DFT results

2H-WSe2 (P63/mmc), +1.6% uniaxial strain along [1-100]
functional: GFN1-xTB (tight binding)
total energy per atom referenced to zero strain: 2.577 meV/atom
uniaxial stress (tension positive): 2.676 GPa

wurtzite gallium(III) arsenide, under biaxial strain of +2% in the (10-10) plane, other dimensions fixed
functional: PBEsol
remark: without LO-TO splitting
highest Γ-point phonon frequency: 253 cm^-1
lab value: GaAs (P63mc): highest zone-centre phonon = 267 cm⁻¹ (nanostructure, Raman scattering at room temperature)